Computed values

Task: estimate the r²SCAN result for Ba2Sc2O5 in Pbam, no. 55.
Answer: computed least direct gap 3.28 eV

Task: estimate the r2SCAN+rVV10 result for HfSnSe3 in Pnma.
Answer: density 6.61 g/cm³, energy above competing phases 1 meV/atom and cohesive energy 4.77 eV/atom

Task: estimate the r²SCAN result for Dy2Ni2Sn in P4/mbm, no. 127.
Answer: bulk modulus 95 GPa

Task: estimate the strained cells' levels (r2SCAN, without spin-orbit coupling) result for CdAlSbTe in R3m, no. 160 (temperature: 600, bands: hse06, carriers: electrons, doping: 19).
Answer: electrons' deformation potential 6.8 eV

Task: estimate the r2SCAN+rVV10 result for a (201) slab of FeSi-type cobalt monosilicide (NM calculation).
Answer: surface energy 2.56 J/m²

Task: estimate the Boltzmann equation in the hybrid HSE06 result for Ba(N3)Cl in P21/m, no. 11.
Answer: mean width of the phonons, as a share of their frequency, in HSE06 at 300 K 8.9 %

Q: What does r2SCAN+U, with HSE06's ε∞ give for Sr2FeAl3O8 in P21, no. 4?
A: The highest vibration at Γ, with the longitudinal shift is 904 cm⁻¹.

Task: estimate the r²SCAN result for Bi2Ti4O11 (bismuth tetratitanate) in C2/m, no. 12.
Answer: volume 12.2 Å³ per atom
In experiments on it, the volume is 12.24 Å³/atom (diffraction).

Task: estimate the r²SCAN result for Lu2ZrO5 in Cmcm, no. 63.
Answer: density 7.24 g/cm³, energy above competing phases 37 meV/atom and cohesive energy 7.36 eV/atom

Q: What does r²SCAN give for the (10-10) surface of V2SnC MAX phase in P63/mmc (remark: perhaps lowered by a distortion)?
A: The surface energy is 1.55 J/m².

Task: estimate the r²SCAN result for a (100) slab of Nb2MoB2 in P4/mbm, no. 127.
Answer: surface energy 3.65 J/m²

Q: What does r²SCAN give for Li2Cd2O3 in R-3m, no. 166?
A: The volume is 10.9 Å³ per atom.

Q: What does r²SCAN give for a (100) slab of YNiSi2 in Cmcm, no. 63 (NM calculation)?
A: The surface energy is 1.66 J/m².

Task: estimate the r²SCAN result for α-Ga2O3 in R-3c.
Answer: lattice thermal conductivity in its best direction at 300 K by the Boltzmann equation in r2SCAN 16.86 W/(m K)

Task: estimate the r2SCAN with the gap of HSE06, with independent particles result for Mg2CdTe3 in Cmc21.
Answer: highest principal long-wave refractive index 2.39 and energy of the single oscillator that stands for its dispersion 5.3 eV

Q: What does r²SCAN give for a (10-12) slab of Ti4AlBN2 in P63/mmc, no. 194?
A: The surface energy is 2.10 J/m².

Q: What does HSE give for Er2GeO5 in P21/c, no. 14 (remark: 4f levels left out)?
A: The computed least direct gap is 5.62 eV and the computed band gap with spin-orbit coupling is 5.59 eV.

Q: What does r²SCAN give for a (101) slab of Pt8Si2B in C2/m, no. 12?
A: The work function is 5.16 eV.

Q: What does r²SCAN give for Cd2Si2BiAs3 in C2, no. 5?
A: The lattice thermal conductivity in its best direction at 300 K by the Boltzmann equation in r2SCAN is 3.98 W/(m K).

Q: What does Boltzmann equation in r2SCAN+U, with Ni's mass set to 183.8 give for inverse spinel nickel ferrite in Imma, no. 74 (temperature: 300, mass of: Ni, mass: 183.8) (remark: without scattering by spins)?
A: The mean lattice thermal conductivity at 300 K by the Boltzmann equation in r2SCAN+U, with one element's mass changed is 21.03 W/(m K), the lattice thermal conductivity in its best direction at 300 K by the Boltzmann equation in r2SCAN+U, with one element's mass changed is 21.71 W/(m K), the lattice thermal conductivity in its worst direction at 300 K by the Boltzmann equation in r2SCAN+U, with one element's mass changed is 20.23 W/(m K), the ratio of the best direction's lattice thermal conductivity to the worst's at 300 K by the Boltzmann equation in r2SCAN+U, with one element's mass changed is 1.07, the mean lattice thermal conductivity with one isotope of each element at 300 K by the Boltzmann equation in r2SCAN+U, with one element's mass changed is 21.64 W/(m K) and the lattice thermal conductivity along a at 300 K by the Boltzmann equation in r2SCAN+U, with one element's mass changed is 21.15 W/(m K).

Q: What does r2SCAN+rVV10, for the best-conducting or the mean polarisation give for Sr2TaNb4O9 in P4/mmm (remark: above a zero of ε1 at 0.88 eV that is too damped to count)?
A: The energy of the lowest plasmon for the best-conducting or the mean polarisation is 2.53 eV.

Task: estimate the r²SCAN result for a (0001) slab of Ho2Tm2Ir3 in R-3m, no. 166.
Answer: surface energy 0.94 J/m²

Task: estimate the r2SCAN+U result for Ga2UO6 in P-31m, no. 162.
Answer: lattice thermal conductivity along a at 300 K by the Boltzmann equation in r2SCAN+U 12.83 W/(m K), lattice thermal conductivity along b at 300 K by the Boltzmann equation in r2SCAN+U 12.83 W/(m K), lattice thermal conductivity along c at 300 K by the Boltzmann equation in r2SCAN+U 14.15 W/(m K), lattice thermal conductivity in its best direction at 300 K by the Boltzmann equation in r2SCAN+U 14.15 W/(m K), free path beyond which half of the heat is carried at 300 K by the Boltzmann equation in r2SCAN+U 59.2 nm and mean lattice thermal conductivity with one isotope of each element at 300 K by the Boltzmann equation in r2SCAN+U 13.30 W/(m K)

Q: What does HSE06+D3 give for (N2Se2S)(CF3SO3) in P21/c?
A: The net moment is 0.00 μB per atom.